Calculated properties

compound & symmetry & case & method & remark & result & expt. \\
\hline
tetragonal MnSrAsF & P4/nmm & - & r²SCAN+rVV10 & - & formation energy -2.25 eV/atom & - \\
rhombohedral Zr₃CuS₆ & R3̄ & compare: mixture & PBEsol & - & band gap in PBEsol 0.00 eV & - \\
cubic CsSbBr₆ & F4̄3m & - & r2SCAN & - & density 3.74 g/cm³; energy above competing phases 13 meV/atom; cohesive energy 2.33 eV/atom & - \\
tetragonal InLi₅Te₄ & I4̄2m & - & HSEsol & - & formation energy -0.92 eV/atom & - \\
K2PtBr6 & P21/c & - & HSEsol & - & volume 30.2 Å³/atom & K2PtBr6 (Fm-3m): volume 30.80 Å³/atom (diffraction) \\
monoclinic WOsO₂Cl₆ & Pc & - & r²SCAN+rVV10 & - & density 4.83 g/cm³; energy above competing phases 97 meV/atom; cohesive energy 4.20 eV/atom & - \\
monoclinic IrNaSbO₆ & P2/c & - & r2SCAN & - & volume 13.3 Å³/atom & - \\
orthorhombic CaKCl₃ & Cmcm & - & HSE06 & - & calculated least direct gap 6.84 eV & - \\
tetragonal InAgSiTe₄ & I4̄ & - & HSE06+D3 & - & calculated band gap 1.79 eV & - \\
monoclinic MoTlBr₂Cl₄ & C2 & - & r²SCAN+U+rVV10 & - & volume 27.8 Å³/atom & - \\
hexagonal ScCsI₃ & P6₃/mmc & - & r²SCAN+rVV10 & - & largest atomic moment 0.43 μB; magnetisation 0.00 T; lead of parallel spins over the best other order -19 meV per magnetic atom & - \\
BaSrCuHgO4 & P4mm & - & r2SCAN & - & largest atomic moment 0.48 μB; magnetisation 0.00 T; lead of parallel spins over the best other order -53 meV per magnetic atom & - \\
Fe8O11 & C2 & - & r²SCAN+U & - & density 4.61 g/cm³; energy above competing phases 67 meV/atom & - \\
hexagonal Al₃CdLa₂ & P6₃/mmc & - & r2SCAN & - & density 5.63 g/cm³; cohesive energy 3.77 eV/atom; states at Fermi level 0.385 per eV per atom & - \\
triclinic FePO₄ & P1 & - & r²SCAN+U & - & energy above competing phases 38 meV/atom & - \\
SnO2 & Pnma & - & r²SCAN+rVV10 & - & volume 12.8 Å³/atom & SnO2 (P42/mnm): volume 11.92 Å³/atom (diffraction) \\
Li4OsNbO7 & P1 & - & r2SCAN & - & largest atomic moment 1.26 μB; magnetisation 0.00 T; lead of parallel spins over the best other order -17 meV per magnetic atom & - \\
B20 RhSi & P213 & compare: structure & LDA against the same structure & - & energy in LDA above the lower structure in its try's report 10 meV per atom & - \\
cubic SnS & Pm3̄m & - & PBE & - & density 5.61 g/cm³; energy above competing phases 312 meV/atom; cohesive energy 3.26 eV/atom; states at Fermi level 0.56 per eV per atom & SnS (Pnma): cohesive energy 682 kJ/mol (heats of formation); SnS (orthorhombic, Pnma): density 5.22 g/cm³ (298 K) \\
monoclinic TaTiNaO₅ & C2/c & - & r²SCAN+U & - & calculated band gap 3.78 eV & - \\
SrCa5Sn3 & Imm2 & - & HSE06 & - & calculated least direct gap 1.08 eV & - \\
trigonal BeLuLiAs₂ & P3m1 & - & r2SCAN & - & density 6.33 g/cm³; energy above competing phases 85 meV/atom; cohesive energy 4.03 eV/atom & - \\
tetragonal FeKF₃ & I4/mcm & - & a study of an altermagnet's splitting in HSE06 (with r²SCAN+U's k-mesh correction) & from a coarse k-mesh & mean altermagnetic splitting in HSE06 0.011 eV & - \\
VReRuP & I-4 & - & r2SCAN & - & bulk modulus 283 GPa & - \\